First-principles data

1. rock-salt CsH [Fm-3m]: r2SCAN volume per atom 32.5 Å^3/atom; vs measured: volume 32.40 Å³/atom (diffraction)
2. ScIn2Cu3O6 [C2/m], (010) facet, thickness t = 9.8 Å: r2SCAN average nearest-neighbor distance 1.891 Å, geometric slab thickness excluding atomic radii 8.087 Å, shortest interatomic distance d_min 1.807 Å
3. Cs5Sr2Sb3 [I4/mmm]: PBEsol harmonic average of the effective mass of holes over crystal directions 0.589 mₑ, VRH shear modulus G 8.78 GPa, Hill Young's modulus EH 22.17 GPa, elastic stiffness constant C11 28.34 GPa, elastic stiffness constant C12 10.78 GPa
4. Cr4Fe3RuN2 [I4/mmm]: PBE (remark: doubtful: it includes the strain energy of another functional's geometry) enthalpy of formation -0.15 eV atom⁻¹